Calculated properties

With r²SCAN, we obtain for L21 AlRu2Nb (+1% [111] uniaxial strain) a frequency of the lowest Γ-point optical mode (negative values denote imaginary frequencies) of 199.0 cm⁻¹.

With DD-RSH-CAM, we obtain for NaKBr2 (Fm-3m) a calculated Eg^dir of 6.723 eV.

With r²SCAN, we obtain for Mg2CdN2 (C2/m) (on the lattice of Mg2ZnN2) an average nearest-neighbor distance of 2.011 angstrom and an average nearest-neighbor distance at the 3-coordinate Cd site of 2.210 angstrom.

With HSE06, we obtain for PdCoB2 (Amm2, no. 38) a frequency of the lowest Γ-point optical mode (negative values denote imaginary frequencies) of 186.1 cm⁻¹.

With r²SCAN, we obtain for CaMgAgGa (F-43m) a formation energy from the elements of -0.29 eV/atom.

With LDA, we obtain for Co5Pt (Cmmm) a magnetization M of 1.38 μB per atom.

Calculations on LiIO3 (P63, no. 173) with r²SCAN yield a volume of 13.4 Å³/atom. When it is measured, the volume is 13.44 Å³/atom (diffraction).

Calculations on CaCdOS (P63mc) with r2SCAN+D4 (remark: without LO-TO splitting) yield a highest Γ-point phonon frequency of 559 cm⁻¹.

Calculations on HfPdGa (P-6m2) with r²SCAN yield a volume of 16.9 Å³/atom. In experiments on HfPdGa (P-62c), the volume is 16.99 Å³/atom (293 K, diffraction).

With r²SCAN, we obtain for PtBaO3 (Cmcm, no. 63) a Hill-averaged shear modulus GH of 65.24 GPa, an aggregate Young's modulus Y (VRH) of 171.5 GPa, a Poisson's ratio (Voigt–Reuss–Hill average) of 0.314, a longitudinal sound velocity vl (polycrystalline) of 5.123 km/s and a transverse elastic wave velocity in the polycrystal of 2.667 km/s.

Calculations on CuAl2-type Ta2Ni (I4/mcm) with PBEsol yield an average DOS within approximately ±0.2 eV of the Fermi level of 0.988 states/eV per atom.

With CAM-B3LYP, we obtain for Mg2Cd2SSe3 (Amm2, no. 38) a frequency of the lowest Γ-point optical mode (negative values denote imaginary frequencies) of 43.27 cm⁻¹.